{"compound": "orthorhombic Ba2SiO4", "space_group": "Pnma, #62", "experiment": "formation enthalpy -2287.8 kJ/mol (298 K)", "method": "PET-MAD (a learned potential that was trained on r2SCAN), at its own relaxed structure and not DFT's", "formation energy [eV per atom]": -3.3}
{"compound": "USi2", "space_group": "I41/amd, #141", "experiment": "formation enthalpy -131 kJ/mol (direct-reaction calorimetry)", "method": "vdW-DF3-opt2", "formation energy [eV per atom]": -0.3}
{"compound": "ZrB12", "space_group": "Fm-3m, #225", "method": "r2SCAN+rVV10", "formation energy [eV per atom]": -0.2}
{"compound": "Sr2Co2O5", "space_group": "Ima2", "method": "vdW-DF2", "formation energy [eV per atom]": -2.2}